DFT results

rhombohedral magnesium germanium nitride (MgGeN2) (space group R3m) by DFT (PBEsol) (remark: doubtful: the gap is so narrow that the bands may be inverted) → average electron effective mass 0.10 m0
monoclinic W3SiGe5 (space group C2) by DFT (r2SCAN) → mean interatomic distance between silicon and its 10 nearest neighbouring atoms 2.694 Å, mean interatomic distance between germanium and its 10 nearest neighbouring atoms 2.710 Å
trigonal Hg6S3Se2Te (space group P3m1) by MACE-MPA-0 (machine-learned potential) → elastic stiffness c44 11.41 GPa, Hill-averaged Poisson ratio 0.357, longitudinal acoustic velocity (polycrystalline average) 2.831 km/s, transverse acoustic velocity vT in polycrystalline form 1.337 km/s, θD from the mean sound velocity 144.0 K
InAl3AsSb3 (space group R3m) by DFT (PBEsol) → average electron effective mass 0.14 m0
cubic PdSi2 (space group Fm-3m) by HSE12+SOC → theoretical band gap 0.0 eV
rutile hafnium oxide, -1% biaxial strain parallel to (001) by DFT (r2SCAN) → elastic strain energy 3.293 meV per atom, average in-plane stress (tensile positive) -4.083 GPa
monoclinic Y3NiAg2 (space group C2/m) by DFT (r2SCAN) → lattice constant a 8.670 Å, lattice parameter b 4.997 Å, cell length c 6.172 Å, volumetric mass density 6.722 g cm⁻³, average nearest-neighbor distance ⟨dNN⟩ 3.036 Å, mean interatomic distance between nickel and its 8 nearest neighbouring atoms 3.045 Å
trigonal In3GaAl2N6 (space group P3m1), -2.4% biaxial strain parallel to (0001) by hybrid DFT (HSE06) → softest optical mode frequency at q = 0 (negative if unstable) 53.74 cm⁻¹
NiAs-type IrSn (space group P63/mmc) by DFT (PBEsol) → N(E) within ~0.2 eV of EF 0.393 states/eV per atom, Fermi velocity averaged over the Fermi surface 7.956 10⁵ m/s, G_VRH 59.54 GPa, VRH-averaged elastic modulus E 160.4 GPa, elastic stiffness c11 209.0 GPa, elastic stiffness c12 149.8 GPa
hexagonal HfVSe2Te2 (space group P-6m2) by rVV10 → N(E) within ~0.2 eV of EF 0.526 states/eV per atom, spin polarization near the Fermi level 24.80 %, elastic stiffness c11 26.38 GPa, elastic stiffness c12 65.40 GPa, elastic stiffness c13 19.61 GPa, elastic stiffness c33 47.92 GPa
tetragonal Ti3Nb2Pd (space group P4/mmm) by hybrid DFT (HSE06) → N(E) within ~0.4 eV of EF 1.030 states/eV per atom
monoclinic Ba4ZnCuO6 (space group C2/m) by SevenNet-l3i5 (machine-learned potential) → mean atomic volume 18 Å³ per atom
trigonal Mo2Pt2Se7Te (space group P3m1) by GFN1-xTB (tight binding) → mean atomic volume 19 Å³ per atom
Be2Al2Si2P5N (space group P1), -3.6% uniaxial strain along [100], other dimensions held by M08-HX → theoretical band gap 3.6 eV
AgI3 (space group R-3m) by DFT (PBEsol) → theoretical band gap 0.0 eV
monoclinic GeSn2Si (space group Cm) by r²SCAN+rVV10 (remark: doubtful: it includes the strain energy of another functional's geometry) → formation energy per atom 0.2 eV atom⁻¹
Nb3Mo (space group Immm) by PBEsol+SOC → N(E) within ~0.2 eV of EF 0.988 states/eV per atom
tetragonal BeCd3Te4 (space group I-42m) by DFT (r2SCAN) (remark: without LO-TO splitting) → highest Γ-point phonon frequency 411 cm⁻¹
orthorhombic SrCdCu4O6 (space group Pmm2), +1.2% biaxial strain parallel to (001) by hybrid DFT (HSE06) → mean atomic volume 13 Å³ per atom
Ga2O3 (space group Ia-3), at 3 GPa by GFN1-xTB (tight binding) → mean atomic volume 11 Å³ per atom [lab value: Ga2O3 (C2/m) at ambient pressure: volume 10.44 Å³/atom (273 K, diffraction)]
La3SnP4 (space group Pm-3m) by hybrid DFT (HSE06) (remark: doubtful: it includes the strain energy of another functional's geometry) → formation energy per atom -1.2 eV atom⁻¹
orthorhombic Y2ScAlN4 (space group Pmmm) by DFT (PBEsol) → formation energy per atom -1.5 eV atom⁻¹
orthorhombic Al5AsSb4 (space group Imm2) by HSEsol → theoretical band gap 1.5 eV
hexagonal Rb2Ga2SiGe (space group P-6m2), +2% biaxial strain parallel to (0001) by MACE-MPA-0 (machine-learned potential) → softest optical mode frequency at q = 0 (negative if unstable) 43.20 cm⁻¹
cubic RhAg (space group Pm-3m) by DFT (r2SCAN) → mean atomic volume 16 Å³ per atom
K2ThIBr5 (space group Cm) by r²SCAN+D3(BJ) → mean interatomic distance between iodine and its 3 nearest neighbouring atoms 3.352 Å, mean interatomic distance between bromine and its 3 nearest neighbouring atoms 3.136 Å
tetragonal Ca3Sc2Os (space group P4/mmm) by DFT (r2SCAN) → formation energy per atom -0.1 eV atom⁻¹
cubic AcSCl (space group F-43m) by RS-DDH → theoretical band gap 5.3 eV
InAlB2Sb4 (space group Pmm2) by DFT (r2SCAN) → volumetric mass density 5.465 g cm⁻³, average nearest-neighbor distance ⟨dNN⟩ 2.454 Å, lattice constant a 4.044 Å, lattice parameter b 8.103 Å, cell length c 6.031 Å, mean interatomic distance between antimony and its 2 nearest neighbouring atoms 2.380 Å
wurtzite InN (space group P63mc), +3% shear strain between [1-100] and [0001] by PET-OMat-S (machine-learned potential) → elastic strain energy 2.337 meV per atom, shearing stress 1.522 GPa
orthorhombic Hf2PbGeO8 (space group Cmmm) by PET-MAD-S 1.6 (machine-learned potential) (remark: without LO-TO splitting) → highest Γ-point phonon frequency 779 cm⁻¹
rhombohedral Mg3In2O6 (space group R3m) by PBEsol+D3(BJ) → formation energy per atom -2.2 eV atom⁻¹